Calculated properties

According to r2SCAN meta-GGA, CaCN2 (space group R-3m) has a shear modulus of 19 GPa and a modulus of elasticity of 53 GPa.
According to r2SCAN+rVV10, LiBaLaTeO6 (space group R3) has a V/N of 12.9 Å³ per atom.
According to r2SCAN meta-GGA, TiAu2 (space group I4/mmm) has a largest site-resolved magnetic moment of 0.65 Bohr magnetons, a saturation magnetic polarisation Js of 0.00 T, a spin polarization ratio at the Fermi energy (absolute value) of 0.00 % and an energy by which FM order is favored over the best competing order of -18 meV per magnetic atom.
According to HSEsol, ZnSb2Te4 (space group P-3m1) (remark: the crystal is unstable) has an energy released on O2 uptake of 4.35 eV per molecule.
At the DFT (PBEsol) level, Hf3Fe6H8 (space group I4_1/a) shows a calculated electronic band gap of 0.00 eV.
At the r2SCAN meta-GGA level, the (100) surface of VAsO5 (space group P1) (remark: perhaps lowered by a distortion) shows a surface energy σ of 0.30 J m-2.
According to r2SCAN meta-GGA, MgMoO4 (space group P-1) has a net magnetic moment μ of 0.00 μB per atom.
At the r2SCAN meta-GGA level, a (1-21)-oriented Na5LiB6O12 surface (space group P1) shows a surface energy σ of 0.65 J m-2.
At the HSE06 hybrid DFT level, fluorite-type SrBr2 shows a calculated lowest direct bandgap of 5.64 eV.
According to r2SCAN meta-GGA, BaAu (space group Fm-3m) has a V/N of 36.8 Å³ per atom. In the lab, BaAu (Pnma) shows a volume of 32.83 Å³/atom (diffraction).
According to r2SCAN meta-GGA, Li4CoFeS4 (space group I-4) has a V/N of 16.7 Å³ per atom.
According to G0W0@r2SCAN (with r2SCAN's spin-orbit coupling added), BeBr2 (space group Pca21) has a calculated lowest direct G₀W₀ quasiparticle gap including SOC of 7.26 eV and a calculated difference between the direct and fundamental band gaps (G0W0+SOC) of 0.00 eV.
According to r2SCAN meta-GGA, Fe2Ga3 (space group P-3m1) (remark: the magnetic order is undecided) has a largest site-resolved magnetic moment of 2.44 Bohr magnetons, a saturation magnetic polarisation Js of 0.00 T, a spin polarization ratio at the Fermi energy (absolute value) of 0.00 % and an energy by which FM order is favored over the best competing order of -2.4 meV per magnetic atom.
At the r2SCAN+rVV10 level, NbNi3Se5 (space group P2_1/m) shows an E_f of -0.56 eV per atom.
According to r2SCAN+rVV10, ScTaO3S (space group P-1) has a calculated electronic band gap of 2.58 eV.
At the r2SCAN meta-GGA level, a (11-20)-oriented AgInS2 surface (space group P3m1) shows a surface energy σ of 0.38 J m-2.
At the r2SCAN+rVV10 level, Ru2IrO7 (space group Cc) shows a largest site-resolved magnetic moment of 0.77 Bohr magnetons, a saturation magnetic polarisation Js of 0.00 T, a spin polarization ratio at the Fermi energy (absolute value) of 0.00 % and an energy by which FM order is favored over the best competing order of -36 meV per magnetic atom.
According to r2SCAN+rVV10, HfSn2O4 (space group P4_2/mbc) has a V/N of 16.9 Å³ per atom.
At the r2SCAN+rVV10 level, LaSi3As5 (space group P2_1) shows an energy relative to the most stable decomposition products of 52 meV atom⁻¹.
At the an optimally tuned hybrid level, Li3BP2O8 (space group P-1) shows a calculated electronic band gap of 10.53 eV.
According to r2SCAN+U+rVV10, Sn2VO6 (space group Pbcn) has a calculated lowest direct bandgap of 0.75 eV.
According to r2SCAN meta-GGA, Y3Se2S (space group Immm) has an E_f of -2.09 eV per atom.
According to r2SCAN+rVV10, Sc2SnO5 (space group P-1) has an E_f of -3.14 eV per atom.
At the the learned potential PET-MAD, at its own relaxed structure and not DFT's level, Pt2As (space group P2_1/m) shows a volume V after geometry optimisation with a machine-learned force field of 18.85 Å³ per atom, a MLIP formation energy (MLIP-relaxed structures) of -0.212 eV per atom and a MLIP energy above competing phases (MLIP-relaxed structures) of 111 meV atom⁻¹.